9R-barium metagermanate by r²SCAN -> electronic permittivity by r2SCAN 3.96
orthorhombic disilver telluride (Cmcm) by r²SCAN -> electronic permittivity by r2SCAN 8.83 [experiment: Ag2Te (α, monoclinic, P21/c): electronic permittivity 16]
KNaNb2O6 (R3) by r²SCAN -> electronic permittivity by r2SCAN 4.91 [experiment: KNaNb2O6 (alloy, Amm2): electronic permittivity 4.8 (99% dense, 295 K, oscillator fit to infrared reflectivity and THz spectra)]
CaAlSiN3 (Cc) by r²SCAN -> electronic permittivity by r2SCAN 4.40